First-principles data

Formula  Functional  Remark  Cell volume per atom [Å^3/atom]  observed
β-Ag8SnSe6  r2SCAN0  it relaxed far from the starting structure  23.3  volume 22.80 Å³/atom (diffraction)
cubic Cs2NaFeCl6  revPBE  -  31.5  volume 27.64 Å³/atom (300 K, diffraction)